Simulation summary

rhombohedral InAlSb<sub>2</sub> (indium aluminum antimonide) (No. 160) (under biaxial strain of -0.75% in the (0001) plane) was studied in SCAN, where its hole mass (harmonic mean over directions) equals 0.094 m_e, its energy relative to the unstrained cell equals 1.375 meV/atom and its mean in-plane stress, positive in tension equals -0.817 GPa. Within r2SCAN+D4, trigonal Se (No. 154) (under biaxial strain of +0.8% in the (10-10) plane) is found to have a volume of 27.4 Å³ per atom. In the lab, unstrained Se (P3121) shows a volume of 27.26 Å³/atom (diffraction). Within PBE+D3(BJ), hexagonal WS<sub>2</sub> (tungsten sulfide) (No. 194) is found to have a hole mass (harmonic mean over directions) of 0.636 m_e, a shear modulus (Hill average) of 49.46 GPa, a Young's modulus (Hill average) of 118.6 GPa, an elastic constant C11 of 253.7 GPa and an elastic constant C12 of 53.22 GPa. Experimentally, WS2 (P63/mmc) has a Young's modulus of 302.4 GPa (monolayer). Experimentally, WS2 (single layer, P63/mmc) has a hole mass of 0.4 m_e (monolayer, film, 110 K, ARPES). Within DFT (PBEsol), InGaAsSb (P3m1) (+3% shear strain between [0001] and [1-100]) is found to have an energy relative to the unstrained cell of 1.751 meV/atom and a shear stress of 0.661 GPa. rhombohedral SiGe (No. 160) (under biaxial strain of +1% in the (11-20) plane) was studied in DFT (PBEsol), where its volume equals 21.6 Å³ per atom. Within PBE+D3(BJ), NbBiAs2Cl2 (P-6m2, hexagonal) is found to have a volume of 21.6 Å³ per atom. Within HSE06@PBE, Ta2O5 (I4/mmm) is found to have a calculated band gap of 3.48 eV. When Ta2O5 (Amm2) is measured, the band gap is 4.0 eV (powder, diffuse reflectance). Within r2SCAN meta-GGA, hexagonal Hf<sub>5</sub>Ga<sub>3</sub> intermetallic (No. 193) is found to have a volume of 19.4 Å³ per atom. Experimentally, it has a volume of 19.48 Å³/atom (diffraction). trigonal CoCuAl intermetallic (No. 156) was studied in DFT (PBEsol), where its longitudinal speed of sound in a polycrystal equals 5.763 km/s, its transverse speed of sound in a polycrystal equals 2.932 km/s and its elastic Debye temperature equals 428.0 K. rhombohedral CdInAlO<sub>4</sub> (cadmium indium aluminum oxide) (No. 160) was studied in DFT (PBE), where its formation energy equals -1.87 eV per atom. triclinic AgBiV<sub>4</sub>O<sub>12</sub> (silver bismuth vanadium oxide) (No. 2) was studied in DFT (PBE), where its volume equals 15.7 Å³ per atom. tetragonal NiCu<sub>2</sub> intermetallic (No. 139) was studied in DFT (PBE) (remark: doubtful), where its density of states within about 0.2 eV of the Fermi level equals 0.664 states/eV per atom. Within DFT (PBEsol), monoclinic GeSi<sub>3</sub> (No. 12) (at 1 GPa) is found to have a lowest optical phonon at the zone centre (negative if imaginary) of 85.96 cm⁻¹. Within SCAN, orthorhombic Si<sub>3</sub>GeSn<sub>2</sub> (No. 44) is found to have a density of states within about 0.2 eV of the Fermi level of 0.047 states/eV per atom. Within DFT (PBE), orthorhombic InGaAlN<sub>3</sub> (indium gallium aluminum nitride) (No. 44) is found to have a volume of 12.7 Å³ per atom. 3C-SiC (F-43m) (-1% biaxial strain in the (001) plane) was studied in GFN1-xTB (tight binding), where its energy relative to the unstrained cell equals 2.494 meV/atom and its mean in-plane stress, positive in tension equals -3.574 GPa. Within r2SCAN meta-GGA, InGa2AlSb4 (Pmm2) is found to have a hole mass (harmonic mean over directions) of 0.092 m_e. Within rigid-ion Morse (force field), MgZnO2 (P3m1) (-0.8% uniaxial strain along [11-20]) is found to have an energy relative to the unstrained cell of 0.220 meV/atom and a uniaxial stress, positive in tension of -0.746 GPa. CsNaPb2I6 (P4/mmm) was studied in HSE06@PBE, where its calculated smallest direct gap equals 1.742 eV. Within r2SCAN meta-GGA, monoclinic Ti<sub>3</sub>VO<sub>8</sub> (titanium vanadium oxide) (No. 8) is found to have a shortest distance from V to its first shell of neighbours of 1.670 Å and a longest distance from V to its first shell of neighbours of 1.670 Å. Within DFT-LDA, cubic K<sub>2</sub>TeCl<sub>6</sub> is found to have a calculated band gap of 2.33 eV. Within DFT (PBEsol), tetragonal PbTi<sub>2</sub>SnO<sub>6</sub> (lead titanium tin oxide) (No. 123) (at 6 GPa) is found to have a change in volume of -2.881 %. Within WC, rock-salt ScN (Fm-3m) (+1% uniaxial strain along [001]) is found to have a density of states within about 0.2 eV of the Fermi level of 0.026 states/eV per atom, an energy relative to the unstrained cell of 1.258 meV/atom and a uniaxial stress, positive in tension of 3.611 GPa. tetragonal CaF<sub>2</sub> (calcium fluoride) (No. 136) (under biaxial strain of +3.6% in the (001) plane) was studied in PW91, where its volume equals 16.9 Å³ per atom. As measured, unstrained CaF2 (Fm-3m) has a volume of 13.59 Å³/atom (diffraction). Within PET-OMAD-S (machine-learned potential), trigonal CaMg<sub>2</sub>As<sub>2</sub> (calcium magnesium arsenide) (No. 164) is found to have a bulk modulus of 51 GPa. tetragonal Li<sub>3</sub>SeS<sub>2</sub> (No. 123) (at 15 GPa) was studied in DFT (PBEsol), where its volume equals 12.8 Å³ per atom. monoclinic Pt<sub>4</sub>PdNi<sub>3</sub>Si<sub>8</sub> (platinum palladium nickel silicide) (No. 6) (under biaxial strain of -0.8% in the (001) plane) was studied in DFT (PBE), where its density of states within about 0.4 eV of the Fermi level equals 0.260 states/eV per atom. berndtite (SnS<sub>2</sub>) (No. 164) ([1-100], [0001] shear strain component = +5.4%) was studied in PBE+D3(BJ) (remark: without LO-TO splitting), where its highest zone-center phonon equals 335 cm⁻¹. In the lab, unstrained SnS2 (P-3m1) shows a highest zone-centre phonon of 339 cm⁻¹ (single crystal, room-temperature far-infrared reflectivity). IrCo2 (P3m1) (at 3 GPa) was studied in DFT (PBE), where its change in volume equals -1.228 %. In2GaAl2N5 (R3m) was studied in PET-OMAD-S+D3(BJ) (machine-learned potential), where its formation energy equals -0.69 eV per atom. Within DFT (PBEsol), tetragonal Hf<sub>2</sub>GeSiO<sub>8</sub> (No. 82) (under biaxial strain of +0.8% in the (001) plane) is found to have a strain normal to the (001) plane of -0.657 %. rhombohedral Ni<sub>3</sub>Al<sub>4</sub> intermetallic (No. 166) ([0001], [1-100] shear strain component = +4.5%) was studied in DFT (PBEsol), where its calculated band gap equals 0.00 eV.